According to r2SCAN meta-GGA, Pa2BeSi3 (space group Pmm2, No. 25) has a closest Be–Si contact distance of 2.16 angstrom, a shortest Si–Si bond length of 2.32 angstrom, a closest Pa–Si contact distance of 2.96 angstrom and a closest Pa–Be contact distance of 3.01 angstrom.

According to r2SCAN meta-GGA, Ni5Cu2Ga2 (space group C2/m, No. 12) has an absorption cross section per unit volume of a small sphere in water from 400 to 700 nm of 20 μm²/μm³ and an absorption cross section per unit volume of a small sphere in water from 700 to 1350 nm of 4.3 μm²/μm³.

At the r2SCAN meta-GGA level, Ba2MgAu (space group P4/mmm) shows an avg. Bader charge (Ba) of 1.07 e, an avg. Bader charge (Mg) of -0.72 e and an avg. Bader charge (Au) of -1.41 e.

At the r2SCAN meta-GGA level, VPd9Sb2 (space group P4/mmm) shows a N(EF) with SOC of 0.63 per eV per atom.

At the r2SCAN meta-GGA level, MoMnRh2 (space group I4/mmm, No. 139) shows a perceptual lightness L* of 83, a CIE 1976 a* coordinate of 1, a color parameter b* of -1 and a CIELAB chroma of 1.

According to r2SCAN meta-GGA, NbV4Ga (space group Cmmm) has an average volume of niobium atoms by Bader partitioning of 17.6 Å^3, an average volume of vanadium atoms by Bader partitioning of 13.1 Å^3 and an average volume of gallium atoms by Bader partitioning of 17.8 Å^3.

According to r²SCAN+rVV10, Ga2SnTe4 (space group Cccm, No. 66) has an electron band mass of 0.20 m₀.

At the r2SCAN meta-GGA level, Zr6TiIn (space group P4/mmm) shows a cell volume per atom of 22.2 A^3/atom.

According to r2SCAN meta-GGA, GdPa2O6 (space group Immm, No. 71) has an avg. Bader charge (Gd) of 2.19 e, an avg. Bader charge (Pa) of 2.85 e and an avg. Bader charge (O) of -1.31 e.

According to r²SCAN+U, Ba2MnSi2O7 (space group P-421m) has a modulus of rigidity of 38.0 GPa, an E-modulus of 99.6 GPa, a Poisson's ratio σ of 0.31, a ρ_calc of 4.40 g/cc, a bulk modulus −V(∂P/∂V) of 87.5 GPa and a universal anisotropy of 0.07.

Experiment gives GaPO4 (P3121) a band gap of 7.1 eV. At the GW (G0W0@r²SCAN) level, gallium phosphate (space group C222_1, No. 20) shows a calculated smallest valence-to-conduction band separation at the same k-point of 8.38 eV, a QP weight at the VBM of 0.81, a quasiparticle renormalization factor Z at the CBM of 0.87, a calculated Eg (with SOC) of 8.38 eV and a calculated direct band gap with SOC of 8.38 eV.

At the r2SCAN meta-GGA level, Sc3Ir5B2 (space group P4/mbm, No. 127) shows an interband part of Im ε(ω) at a photon energy of 3 eV of 14 and an interband part of Im ε(ω) at a photon energy of 5 eV of 14.